K2ZnSi4O10 (P212121): calculated and measured properties

Volume: calculated: DFT (r2SCAN) 14.68 Å³/atom | experiment: 14.70 Å³/atom (diffraction)